First-principles data

Formula; Symmetry; Case; Method; Remark; Result; observed
TlLuTe2; R-3m, rhombohedral; -; PET-OMat-S (machine-learned potential); -; volume 34.3 Å³ per atom; -
Sr3CaSe4; Cmmm, orthorhombic; -; PBE; -; longest distance from Se to its first shell of neighbours 3.164 Å; -
ZrTiO4; P21/m; at 3 GPa; GLLB-SC; doubtful: the cell's symmetry or starting geometry may have kept it from a lower structure; mean electron mass 1.57 electron masses; -
GaInN2; R-3m, rhombohedral; -; r2SCAN; -; volume 11.0 Å³ per atom; -
PtPdGe2; P21, monoclinic; -; PBEsol; -; density of states within about 0.2 eV of the Fermi level 0.295 states/eV per atom; -
Mo3S5Se; -; two-dimensional crystal; HSE06; -; computed band gap 2.31 eV; -
Li2PbTeO6; R3, rhombohedral; -; SevenNet-l3i5 (machine-learned potential); -; "shear modulus (Hill average) 60.51 GPa; Young's modulus (Hill average) 150.6 GPa; elastic constant C11 173.5 GPa; elastic constant C12 52.76 GPa; elastic constant C13 63.11 GPa; elastic constant C33 180.1 GPa"; -
Hf3VO8; Cmmm, orthorhombic; -; PBEsol; -; largest spin moment on one atom 1.058 μB; -
SmNi2Zn2; P4/nmm, tetragonal; -; PBE; -; volume 16.5 Å³ per atom; -
B1 lithium chloride; -; -; B3LYP+D3(BJ); -; computed band gap 8.41 eV; optical gap 8.6 eV (lowest absorption peak)
Nb3AsP2; Imm2; -2% uniaxial strain along [100]; PET-OMat-S (machine-learned potential); -; "energy relative to the unstrained cell 4.283 meV/atom; uniaxial stress, positive in tension -4.068 GPa"; -
TiWO5; I4mm, tetragonal; -; r2SCAN; doubtful; hole mass (harmonic mean over directions) 1.474 m_e; -